| crystal | symmetry | case | experimental value | theory | remark | result |
|---|---|---|---|---|---|---|
| pyrite iridium diselenide | - | - | - | revTPSS | - | DOS within ~0.4 eV of EF 0.718 states/eV per atom |
| hexagonal Zr2FeSi3 | P63/mmc | - | - | vdW-DF3-opt1 | - | DOS within ~0.4 eV of EF 0.668 states/eV per atom |
| orthorhombic Pt8GaGe2 | Immm | - | - | hybrid DFT (HSE06) | - | DOS within ~0.4 eV of EF 0.310 states/eV per atom |
| Ti2MoRh | Fm-3m | - | - | DFT-PBEsol | - | DOS within ~0.4 eV of EF 0.794 states/eV per atom |
| tetragonal MnN (manganese mononitride) | I4/mmm | +2% biaxial strain parallel to (001), zero out-of-plane strain | unstrained MnN (theta-MnN, tetragonally distorted NaCl type, I4/mmm): ordered moment 3.3 μB (for Mn, 300 K, neutron powder diffraction) | TM | - | DOS within ~0.4 eV of EF 0.374 states/eV per atom; largest single-site spin moment (m_max) 3.333 μB; strain-induced change in total energy 8.131 meV atom⁻¹; average in-plane stress (tensile positive) 7.759 GPa |
| trigonal Zr3NbMg2C2 | P-3m1 | 0% unlike-species pairs, P3m1 ordering | - | DFT (LDA) | - | DOS within ~0.4 eV of EF 0.721 states/eV per atom |
| trigonal Hf2ZrNbS8 | P3m1 | under 8 GPa | - | optPBE-vdW | - | DOS within ~0.4 eV of EF 0.242 states/eV per atom |
| monoclinic ordered NbMo2.5W2.5 | P2/c | +1% biaxial strain parallel to (001), zero out-of-plane strain | - | HISS | - | DOS within ~0.4 eV of EF 0.330 states/eV per atom; strain-induced change in total energy 6.936 meV atom⁻¹; average in-plane stress (tensile positive) 6.828 GPa |
| UAu2Sn | R-3m | - | - | DFT (r2SCAN) | - | DOS within ~0.4 eV of EF 1.028 states/eV per atom; largest single-site spin moment (m_max) 2.552 μB |
| tetragonal La4AsSe7 | P-4m2 | - | - | DFT-PBEsol | - | DOS within ~0.4 eV of EF 0.178 states/eV per atom |
| monoclinic FeRuGa | Cm | - | - | DFT (r2SCAN) | not the ground state | DOS within ~0.4 eV of EF 0.652 states/eV per atom; degree of spin polarisation around EF -8.30 %; largest single-site spin moment (m_max) 2.809 μB |
| Ti2Co2SiGe | Pm | Pm order with 58% unlike pairs | - | r2SCAN+rVV10 | - | DOS within ~0.4 eV of EF 0.706 states/eV per atom |
| tetragonal Ca2NiO3Br | P4/nmm | - | - | DFT (LDA) | - | DOS within ~0.4 eV of EF 0.337 states/eV per atom; degree of spin polarisation around EF 11.51 %; largest single-site spin moment (m_max) 0.607 μB |
| orthorhombic CsRbCd2SbAs | Amm2 | - | - | DFT (LDA) | - | DOS within ~0.4 eV of EF 0.103 states/eV per atom |
| PdSn3P4 | Pc | - | - | vdW-DF2 | - | DOS within ~0.4 eV of EF 0.273 states/eV per atom |
| Sc2GeTe | P3m1 | P3m1 order with 25% unlike pairs | - | DFT (r2SCAN) | - | DOS within ~0.4 eV of EF 0.449 states/eV per atom; total energy with respect to the P63/mmc-ordered phase 147.3 meV atom⁻¹ |
| triclinic Sc2IrNi2Pt | P-1 | - | - | BEEF-vdW | - | DOS within ~0.4 eV of EF 0.882 states/eV per atom |
| orthorhombic Zr8Fe3Pt | C222 | +1.2% [001]/[010] shear strain | - | DFT-PBEsol | - | DOS within ~0.4 eV of EF 1.141 states/eV per atom; strain-induced change in total energy 0.112 meV atom⁻¹; τ 0.160 GPa |
| tetragonal Ca2NiO4 | I4/mmm | ferromagnetic order | - | DFT (r2SCAN) | - | DOS within ~0.4 eV of EF 0.697 states/eV per atom; degree of spin polarisation around EF -10.57 %; largest single-site spin moment (m_max) 0.326 μB |
| rock-salt lutetium bismuthide | - | - | - | DFT (LDA) | - | DOS within ~0.4 eV of EF 0.171 states/eV per atom |
| monoclinic HfZrVTe6 | Cm | non-spin-polarized | - | rVV10 | - | DOS within ~0.4 eV of EF 0.752 states/eV per atom; energy difference E − EFM (reference initialized as FM) 204.0 meV per V atom |
| FeCoPd4 | P21/m | - | - | DFT (r2SCAN) | - | DOS within ~0.4 eV of EF 0.721 states/eV per atom; degree of spin polarisation around EF -55.39 %; largest single-site spin moment (m_max) 3.480 μB |
| GaB5N3P3 | Cm | - | - | hybrid DFT (HSE06) | - | DOS within ~0.4 eV of EF 0.116 states/eV per atom |
| monoclinic HfZr2TiTe8 | P2/m | under 4 GPa | - | DFT (LDA) | - | DOS within ~0.4 eV of EF 0.399 states/eV per atom |